First-principles data

[r²SCAN] PdTaV in P4mm, at 4.5 GPa: change in volume = -2.103 %
[r²SCAN] MgMnSn in P4/nmm, collinear AFM, moments changing sign from one (001) plane to the next (remark: doubtful: it includes the strain energy of another functional's geometry): energy relative to the ferromagnetic start = 23.67 meV per Mn atom
[GGA-PBEsol] Cu2MoO4 in Fd-3m: hole mass (harmonic mean over directions) = 1.813 m_e
[SevenNet-l3i5 (machine-learned potential)] AlCo5Mo2 in Amm2: formation energy = -0.14 eV/atom
[r²SCAN] NbRh in Pmma: lattice constant a = 4.582 Å, lattice constant b = 2.808 Å, lattice constant c = 4.889 Å, density = 10.34 g/cm³, mean distance to the nearest neighbour = 2.741 Å [lab value: a = 4.51, b = 2.813, c = 4.808 Å (diffraction, on the paper's own axes)]
[DFT-LDA] B2 CoFe in Pm-3m: density of states within about 0.2 eV of the Fermi level = 0.893 states/eV per atom, mean Fermi velocity = 3.012 10⁵ m/s, spin polarisation near the Fermi level = -70.16 %, largest spin moment on one atom = 2.636 μB [lab value: ordered moment 2.9 μB (for Fe, ordered alloy, neutron diffraction and magnetometer)]
[rev-vdW-DF2] Na2PdBr6 in R-3: shear modulus (Hill average) = 8.39 GPa, Young's modulus (Hill average) = 21.71 GPa, elastic constant C11 = 33.51 GPa, elastic constant C12 = 13.43 GPa, elastic constant C13 = 11.88 GPa
[r²SCAN] Ag8Co in I4/mmm: formation energy = 0.11 eV/atom
[HSE06+D3(BJ)] C8H20Cl4Se2Sn in P2_1/c, at 2 GPa: electron effective mass = 1.95 m_e
[r²SCAN] InGaV2O8 in P-1: volume = 10.5 Å³/atom
[HSE06@PBE] Ga5InP6 in Pmm2, [100], [010] shear strain component = +1.5% (remark: doubtful: the k-points may have missed a band edge, or a crossing of bands): theoretical band gap = 2.12 eV
[DFT-LDA] AgIn4Pt2 in R-3m, in the unit cell of Ni2AgIn4: density of states within about 0.2 eV of the Fermi level = 0.381 states/eV per atom
[PBEsol+DMFT] GaIr4Mn3 in Pmmm, -0.8% (001) biaxial strain: largest lasting moment of a d shell in the paramagnet = 2.795 μB, largest instantaneous moment of a d shell = 3.162 μB
[mBEEF] AlCu2GaS2Se2 in C2: electron effective mass = 0.19 m_e
[DD-PBE0] Br3TlYb in Pm-3m, in the unit cell of CsYbBr3 (remark: 4f levels left out): theoretical band gap = 5.25 eV
[r²SCAN+D4] Ag2Cu5 in I4/mmm, initial space group: Immm: theoretical band gap = 0.00 eV